## Ca2PdN2 [Immm]
HSEsol results
volume: 13.3 A^3/atom

## LaB3O6 [C2/c]
HSE06 results
volume: 10.6 A^3/atom
lab value: volume = 10.53 Å³/atom (diffraction)